{"formula": "rhombohedral Sb", "case": "-1.5% uniaxial strain along [1-100]", "measured": "unstrained Sb (R-3m): volume = 29.96 Å³/atom (4 K, diffraction)", "xc": "DFT-r2SCAN", "volume [Å³/atom]": 31.4}
{"formula": "TaWMoN₃", "sg": "P-6", "xc": "MACE-MPA-0 (machine-learned potential)", "volume [Å³/atom]": 10.8}
{"formula": "TiO₂", "sg": "P6₂22", "case": "-1% biaxial strain in the (10-10) plane", "measured": "unstrained TiO2 (P42/mnm): volume = 10.41 Å³/atom (diffraction)", "xc": "PET-OMat-S (machine-learned potential)", "volume [Å³/atom]": 20.1}
{"formula": "Ga₂In₃AlN₆", "sg": "Amm2", "xc": "GFN1-xTB (tight binding)", "volume [Å³/atom]": 12.4}
{"formula": "nevskite (BiSe)", "sg": "P-3m1", "case": "+0.5% biaxial strain in the (0001) plane", "measured": "unstrained BiSe (Fm-3m): volume = 26.87 Å³/atom (diffraction)", "xc": "GFN1-xTB (tight binding)", "volume [Å³/atom]": 26.8}
{"formula": "CoFe", "sg": "Pm-3m", "case": "-1% uniaxial strain along [111]", "measured": "unstrained CoFe (Pm-3m): volume = 11.66 Å³/atom (diffraction)", "xc": "PET-OMat-S (machine-learned potential)", "volume [Å³/atom]": 11.4}
{"formula": "Ru11Rh", "sg": "Amm2", "case": "-2.4% biaxial strain in the (010) plane", "xc": "PET-OMat-S (machine-learned potential)", "volume [Å³/atom]": 13.4}
{"formula": "Si₅C₇", "sg": "Amm2", "xc": "rev-vdW-DF2", "volume [Å³/atom]": 13.2}
{"formula": "cubic BaTiO₃", "case": "+1.5% biaxial strain in the (001) plane", "measured": "unstrained BaTiO3 (Pm-3m): volume = 12.86 Å³/atom (diffraction)", "xc": "PET-MAD-S 1.6 (machine-learned potential)", "volume [Å³/atom]": 13.0}
{"formula": "Cu₂AlGaO₄", "sg": "Imm2", "case": "-0.5% biaxial strain in the (001) plane", "xc": "DFT-PBEsol", "volume [Å³/atom]": 10.4}
{"formula": "SiGe", "sg": "Pm", "xc": "DFT-PBE", "volume [Å³/atom]": 22.1}
{"formula": "Sc₅AlN₆", "sg": "C2/m", "case": "-1% biaxial strain in the (001) plane", "xc": "DFT-PBEsol", "volume [Å³/atom]": 10.6}
{"formula": "MoMnN", "sg": "Fdd2", "xc": "PET-OMat-S (machine-learned potential)", "volume [Å³/atom]": 11.1}
{"formula": "PbSi₃Ge₄", "sg": "P-4m2", "xc": "GFN1-xTB (tight binding)", "volume [Å³/atom]": 25.1}
{"formula": "In₃GaAl₂N₆", "sg": "P3m1", "case": "-3% uniaxial strain along [0001]", "xc": "DFT-PBEsol", "volume [Å³/atom]": 12.9}
{"formula": "CuInCl4", "sg": "P2/m", "xc": "DFT (LDA)", "volume [Å³/atom]": 21.2}